the strontium manganese oxide SrMnO3 (space group P6_3/mmc, No. 194) was studied in DFT (LDA) (remark: doubtful: it includes the strain energy of another functional's geometry), where its energy of formation equals -2.66 eV per atom.
Cu2OSe (space group C2, No. 5) was studied in DFT-PBEsol, where its energy of formation equals -0.30 eV per atom.
the silver gallium telluride AgGaTe2 (space group P3m1, No. 156) was studied in PET-MAD-S 1.6 (machine-learned potential), where its energy of formation equals -0.25 eV per atom. Experiment gives AgGaTe2 (I-42d) a formation enthalpy of -119.6 kJ/mol, or -0.3099 eV/atom (298 K, EMF).
Within PET-OMAD-S+D3(BJ) (machine-learned potential), Zn2TeS (space group P-4m2, No. 115) is found to have an energy of formation of -0.54 eV per atom.
Fe2SiP (space group Pmc2_1, No. 26) was studied in DFT-PBEsol, where its energy of formation equals -0.63 eV per atom.
Ga3PAs2 (space group I-4m2, No. 119) was studied in MACE-MPA-0 (machine-learned potential), where its energy of formation equals -0.37 eV per atom.
ScInB2N4 (space group P3m1, No. 156) (superlattice period 1 + 1) was studied in DFT-PBE (remark: doubtful: it includes the strain energy of another functional's geometry), where its energy of formation equals -0.25 eV per atom.
intermetallic Mg2LiAu (space group R-3m, No. 166) (superlattice period 2 + 2) was studied in SevenNet-l3i5 (machine-learned potential), where its energy of formation equals -0.41 eV per atom.
NiRuGeSi (space group P1, No. 1) (superlattice period 2 + 2) was studied in DFT-r2SCAN (remark: doubtful: it includes the strain energy of another functional's geometry), where its energy of formation equals -0.39 eV per atom.
C15 ZrFe2 (space group Fd-3m, No. 227) was studied in DFT-PBE (remark: doubtful: it includes the strain energy of another functional's geometry), where its energy of formation equals -0.25 eV per atom. When it is measured, the formation enthalpy is -75 kJ/mol (give or take 0.021, at 298 K, from a review of thermodynamic studies).
intermetallic Ni2SnBi (space group P-6m2, No. 187) (superlattice period 3 + 3) was studied in MACE-MPA-0 (machine-learned potential), where its energy of formation equals -0.13 eV per atom.
Within PET-MAD-S 1.6+D3(BJ) (machine-learned potential), a 2D form of Sc2SeTe2 is found to have an energy of formation of -1.50 eV per atom.
Within PBE+D3(BJ), the zirconium chloride ZrCl4 (space group P2/c, No. 13) is found to have an energy of formation of -1.95 eV per atom. When it is measured, the formation enthalpy is -980.5 kJ/mol (single crystal, 298 K).
the tin carbide SnC (space group P6_3mc, No. 186) was studied in DFT-PBEsol, where its energy of formation equals 0.75 eV per atom.
Within DFT-PBEsol, intermetallic KNaAu2 (space group P4/mmm, No. 123) is found to have an energy of formation of -0.14 eV per atom.
Within DFT-r2SCAN, intermetallic W6ReMo (space group P2/m, No. 10) (superlattice period 2 + 2) is found to have an energy of formation of 0.02 eV per atom.
Within PET-OMat-S (machine-learned potential), MgCd2ZnTe4 (space group Cm) is found to have an energy of formation of -0.56 eV per atom.
Within DFT-PBE, the vanadium tin sulfide VSnS4 (space group P-3m1, No. 164) (remark: doubtful: it includes the strain energy of another functional's geometry) is found to have an energy of formation of -0.52 eV per atom.
A 2D form of ZrSeTe was studied in rSCAN (remark: doubtful: it includes the strain energy of another functional's geometry), where its energy of formation equals -1.29 eV per atom.
Within WC, Zn2SeS (space group Pmn2_1, No. 31) (remark: doubtful: it includes the strain energy of another functional's geometry) is found to have an energy of formation of -0.73 eV per atom.
WMoCo6 (space group P-6m2) was studied in DFT-PBE, where its energy of formation equals -0.08 eV per atom.
the barium nickel arsenide BaNi2As2 (space group C2/m, No. 12) was studied in DFT-PBEsol, where its energy of formation equals -0.68 eV per atom.
Sn2SSe (space group P4/mmm, No. 123) was studied in DFT-PBEsol, where its energy of formation equals -0.48 eV per atom.
NbSiC2 (space group P6_3mc, No. 186) was studied in DFT-PBEsol, where its energy of formation equals 0.13 eV per atom.
intermetallic Re3Ga (space group I4/mmm, No. 139) was studied in PET-OMat-S (machine-learned potential), where its energy of formation equals 0.28 eV per atom.
Within SevenNet-l3i5 (machine-learned potential), B2 MgLi (space group Pm-3m, No. 221) is found to have an energy of formation of -0.06 eV per atom.
the lithium strontium tantalum oxide Li2SrTa2O7 (space group I4/mmm, No. 139) was studied in MS2 (remark: doubtful: it includes the strain energy of another functional's geometry), where its energy of formation equals -2.80 eV per atom.
the barium titanium ruthenium oxide Ba2TiRuO6 (space group P4/mmm, No. 123) was studied in SevenNet-0 (machine-learned potential), where its energy of formation equals -2.46 eV per atom.
Within DFT-PBEsol, HfZrGeSiS2 (space group P-4m2, No. 115) (superlattice period 2 + 2) is found to have an energy of formation of -1.26 eV per atom.
CoNiGeSi (space group Pm, No. 6) (superlattice period 1 + 1) was studied in rSCAN (remark: doubtful: it includes the strain energy of another functional's geometry), where its energy of formation equals -0.30 eV per atom.
Within PET-OMat-S (machine-learned potential), the scandium indium nitride ScInN2 (space group R-3m, No. 166) is found to have an energy of formation of -0.82 eV per atom.
Zr2SO (space group P-6m2) was studied in optB88-vdW, where its energy of formation equals -2.15 eV per atom.